Calculated properties

PET-OMAD-S (machine-learned potential) gives Ga$_3$AlAs$_4$ (space group Pm) (-1% (001) biaxial strain) a volume per atom of 22.4 Å3/atom.
PBE predicts that AlNbO$_4$ (space group P$\bar{4}$m2) (remark: doubtful) has a harmonic mean of the directional hole effective masses of 1.068 mₑ.
PBE predicts that MgZn$_2$O$_3$ (space group P2/m) has a unit-cell parameter a of 5.270 Å, a length of lattice vector b of 3.049 Å, a cell parameter along the c axis of 7.456 Å, a mass density of 5.629 g/cm3, a mean nearest-neighbor separation of 2.144 Å and a lattice parameter β (conventional cell) of 90.07 degrees.
r2SCAN predicts that xenotime YPO$_4$ (space group I4$_1$/amd) has a volume per atom of 12.0 Å3/atom. Measurements on YPO4 (I41/amd) find a volume of 11.87 Å³/atom (diffraction).
PBEsol gives WTiAl$_{10}$ (space group P312) a unit-cell parameter a of 4.903 Å, a cell parameter along the c axis of 8.958 Å, a mass density of 4.466 g/cm3, a mean nearest-neighbor separation of 2.759 Å, a smallest first-neighbour distance of aluminum of 2.745 Å and a longest Al–neighbour distance in the first coordination sphere of 2.861 Å.
LDA gives 1T-VS$_2$ (space group P$\bar{3}$m1) (at the lattice parameters of PtS$_2$) a net spin moment of 0.37 Bohr magnetons per atom.
LDA predicts that AgTi$_3$Se$_6$ (space group P$\bar{3}$m1) has a ΔH$_f$ of -1.02 eV/atom.
vdW-DF-cx gives Ba$_2$SrZr$_3$O$_9$ (space group Amm2) (remark: doubtful: it includes the strain energy of another functional's geometry) a ΔH$_f$ of -3.58 eV/atom.
r2SCAN predicts that La$_2$ScAlO$_6$ (space group C2/m) (+1.5% (100) biaxial strain) has a longest La–neighbour distance in the first coordination sphere of 2.544 Å and an ε$_⊥$ (normal to the (100) plane) of -1.108 %.
MACE-MPA-0 (machine-learned potential) predicts that NaCuNb$_2$O$_6$ (space group R3) has a ΔH$_f$ of -2.24 eV/atom.
PBE0 predicts that Sc2InGaO6 (space group R3) (R3 order with 75% unlike pairs) has a calculated band gap of 5.46 eV.
optB88-vdW predicts that Tl$_2$SbBi (space group P4/mmm) (under uniaxial strain of +2% in the [001] direction, other dimensions fixed) has a density of electronic states g(E) within roughly 0.2 eV on either side of the Fermi level of 0.522 states/eV per atom and a mean Fermi velocity ⟨v$_F$⟩ of 6.372 10⁵ m/s.
PBEsol predicts that WSi$_3$O$_8$ (space group Pmm2) has a density of electronic states g(E) within roughly 0.4 eV on either side of the Fermi level of 0.224 states/eV per atom.
PBE predicts that AuInSTe (space group R3m) (at 4.5 GPa) has a unit-cell parameter a of 4.239 Å, a cell parameter along the c axis of 20.67 Å, a mass density of 7.303 g/cm3, a mean nearest-neighbor separation of 2.531 Å, a smallest first-neighbour distance of tellurium of 2.813 Å and a longest Te–neighbour distance in the first coordination sphere of 2.813 Å.
PBE gives CaMnF$_2$I$_2$ (space group R$\bar{3}$m) (at the lattice parameters of CaHgF$_2$I$_2$) a mean nearest-neighbor separation of 2.333 Å and a mean bond length between the Mn site and its 2 nearest neighbours of 2.566 Å.
r2SCAN gives TiTa$_2$W$_3$ (space group P2/m) (ε$_{biax}$ = +2.4% in the (100) plane, all other strains zero) a calculated band gap of 0.00 eV.
PET-OMat-S (machine-learned potential) gives YbZrWO$_6$ (space group P4mm) a lowest q = 0 optical phonon frequency ν$_{opt}$ (minus sign if imaginary) of -99.24 cm⁻¹.
HSE06@PBE gives an ultrathin sheet of In$_3$GaSe$_4$ (both in-plane lattice constants changed by +1%) a CBM depth below vacuum of 4.07 eV.
PBEsol predicts that monoclinic HfO2 (space group P21/c) (+3% biaxial strain in the (001) plane) has a unit-cell parameter a of 5.230 Å, a length of lattice vector b of 5.311 Å, a cell parameter along the c axis of 5.135 Å, a mass density of 9.976 g/cm3, a mean nearest-neighbor separation of 2.104 Å and a smallest first-neighbour distance of hafnium of 2.075 Å. As measured, HfO2 (P21/c) has a = 5.116, b = 5.172, c = 5.295 Å (on the paper's own axes). As measured, unstrained HfO2 (monoclinic, baddeleyite type, P21/c) has a density of 10.108 g/cm³ (298 K, X-ray density).
PET-OMat-S (machine-learned potential) gives MgZnO$_2$ (space group P4/mmm) (ε$_{biax}$ = -2.25% in the (100) plane, all other strains zero) an energy difference ΔE with respect to the unstrained lattice of 12.52 meV atom⁻¹ and an avg. in-plane stress (+ = tension) of -9.547 GPa.
PBEsol gives InAlPAs (space group Pmm2) (+1.5% (001) biaxial strain) a calculated smallest valence-to-conduction band gap at the same k-point of 0.998 eV.
RPBE+D3 predicts that CaLiBi (space group P4/nmm) has a ΔH$_f$ of -0.87 eV/atom.
optB88-vdW gives GeSi$_3$O$_8$ (space group P$\bar{4}$m2) (at 6 GPa) a volume per atom of 17.3 Å3/atom.
r2SCAN+rVV10 gives an ultrathin sheet of Nb$_2$Mo$_2$S$_5$Se$_3$ (both in-plane lattice constants changed by +1%) a density of electronic states g(E) within roughly 0.2 eV on either side of the Fermi level of 0.491 states/eV per atom.